Computed values

According to DFT (PBEsol), Cr3Hf2ZrN6 (Amm2) (+4.5% shear, axes [010] and [100]) has a net magnetic moment μ of 0.64 Bohr magnetons per atom.
At the PET-OMat-S (machine-learned potential) level, epsilon-nickel nitride ((0001) in-plane biaxial strain of +1%) shows a mean atomic volume of 9.9 Å³ per atom.
At the PBE+U level, CdMnSeTe (R3m) (under uniaxial strain of +2% in the [0001] direction) (remark: not the ground state) shows a hole effective mass (harmonic mean over directions) of 0.181 m₀ and a maximum local spin moment of 4.588 μ_B.
In the lab, SiO2 (P42/mnm) shows an optical gap of 8.75 eV (single crystal, 290 K, optical absorption threshold). According to DFT (PBEsol), α-cristobalite silica has a calculated direct band gap of 5.483 eV.
According to LAK, ZrWMo2N4 (P2/m) (under uniaxial strain of +1.5% in the [010] direction) has a density of states within about 0.2 eV of the Fermi energy of 0.451 states/eV per atom.
According to DFT (PBE), CoZnO2 (P3m1) (+1.5% biaxial strain in the (0001) plane, other dimensions held) (remark: not the ground state) has a calculated band gap of 0.00 eV.
According to MACE-MPA-0 (machine-learned potential), CaTiO2Se (P4/mmm) (remark: without LO-TO splitting) has a highest optical phonon frequency at Γ of 387 cm⁻¹.
At the DFT (LDA) level, hexagonal boron nitride (under uniaxial strain of +2% in the [1-100] direction) (remark: doubtful) shows a hole effective mass (harmonic mean over directions) of 0.910 m₀.